According to PBEsol, Cd₃Ga₂O₆ (R3m) has a mean atomic volume of 13.2 A^3/atom.
At the PBEsol level, alpha-bismuth iron oxide (under biaxial strain of +3% in the (0001) plane) shows a mean atomic volume of 12.5 A^3/atom. As measured, unstrained BiFeO3 (R3c) has a volume of 12.36 Å³/atom (296 K, diffraction).
At the Stillinger-Weber (force field) level, ordered Cd₀.₈Hg₀.₂Se (I4̄m2) (under biaxial strain of +2% in the (100) plane) shows a mean atomic volume of 28.5 A^3/atom.
At the PBEsol+D3(BJ) level, normal spinel Mg2TiO4 (Fd-3m) shows a mean atomic volume of 10.3 A^3/atom.
According to PBE, Bi2InGaO6 (P-6m2) has a mean atomic volume of 14.9 A^3/atom.
According to PBE, W5HfSi9 (Fmm2) has a mean atomic volume of 14.4 A^3/atom.
At the PBEsol level, CsSnI₂Br (Imma) (Imma configuration) shows a mean atomic volume of 43.5 A^3/atom.
At the r²SCAN level, yttrium monoantimonide (F4̄3m) shows a mean atomic volume of 41.8 A^3/atom. In experiments on YSb (Fm-3m), the volume is 29.28 Å³/atom (diffraction).